Computed values

Calculations on SiGe in I-4m2, tetragonal with PBE yield a V/N of 17.2 A^3/atom.
With r²SCAN, we obtain for AlNb3C2 in P6_3/mmc, hexagonal a V/N of 13.4 A^3/atom.
Calculations on PbMg in P4/mmm, tetragonal (+2.4% biaxial strain in the (001) plane) with r2SCAN+D3(BJ) yield a V/N of 25.7 A^3/atom.
With PBE, we obtain for Ti2SiGe in Pmmm, orthorhombic a V/N of 15.5 A^3/atom.
With PBE, we obtain for Pb3SSe2 in P-3m1, trigonal a V/N of 28.9 A^3/atom.
With MACE-MPA-0 (machine-learned potential), we obtain for La2ScAlO6 in Fm-3m a V/N of 12.1 A^3/atom.
Calculations on Co3PtSi4 in R3 with PBEsol yield a V/N of 11.5 A^3/atom.
Calculations on ZnGeN2 in Ima2 with r²SCAN yield a V/N of 13.4 A^3/atom. Experimentally, ZnGeN2 (Pna21) has a volume of 11.40 Å³/atom (diffraction).
With MACE-MPA-0 (machine-learned potential), we obtain for B20 CoGe a V/N of 12.4 A^3/atom.
Calculations on VNbTa2O10 in Pm, monoclinic with r²SCAN yield a V/N of 13.4 A^3/atom.
With PET-MAD-S 1.6+D3(BJ) (machine-learned potential), we obtain for I-AuBr in I4_1/amd, tetragonal a V/N of 27.9 A^3/atom. Measurements on it find a volume of 27.85 Å³/atom (diffraction).
With PBE+U, we obtain for MnCuSe2O6 in P2_1/c, monoclinic a V/N of 12.6 A^3/atom.
With r²SCAN, we obtain for Cu in Fm-3m (+0.8% uniaxial strain along [110]) a V/N of 11.5 A^3/atom. As measured, unstrained Cu (Fm-3m) has a volume of 11.79 Å³/atom (293 K, diffraction).
Calculations on 1T-HfS2 in P-3m1, trigonal with rev-vdW-DF2 yield a V/N of 22.0 A^3/atom.
With PBEsol, we obtain for SnMgTe2 in R-3m (at 3 GPa) a V/N of 27.2 A^3/atom.
With PBEsol, we obtain for CdZnS2 in P3m1 (+1% uniaxial strain along [0001]) a V/N of 22.0 A^3/atom.
With PBEsol, we obtain for CsCl-type CoHf (remark: not the ground state) a V/N of 15.0 A^3/atom. In the lab, it shows a volume of 15.84 Å³/atom (diffraction).
Calculations on Er4NiBiSb8 in C2/m with PBE yield a V/N of 26.3 A^3/atom.
With LDA, we obtain for SnO in F-43m, cubic a V/N of 18.8 A^3/atom. As measured, SnO (P4/nmm) has a volume of 18.13 Å³/atom (296 K, diffraction).
With PBE, we obtain for monoclinic HfO2 a V/N of 11.8 A^3/atom. As measured, it has a volume of 11.53 Å³/atom (diffraction).
Calculations on AlScN2 in Pmn2_1, orthorhombic (Pm order with 50% unlike pairs) with SevenNet-l3i5 (machine-learned potential) yield a V/N of 12.2 A^3/atom.
With PBE+D3(BJ), we obtain for moissanite-6H (SiC) a V/N of 10.3 A^3/atom. Experimentally, it has a volume of 10.36 Å³/atom (6-layer polytype, diffraction).
With PBE, we obtain for Ta5ZrC6 in P-3m1, trigonal (-2% biaxial strain in the (0001) plane) a V/N of 11.2 A^3/atom.
With PET-MAD-S 1.6+D3(BJ) (machine-learned potential), we obtain for Ga3InS4 in P3m1, trigonal a V/N of 22.5 A^3/atom.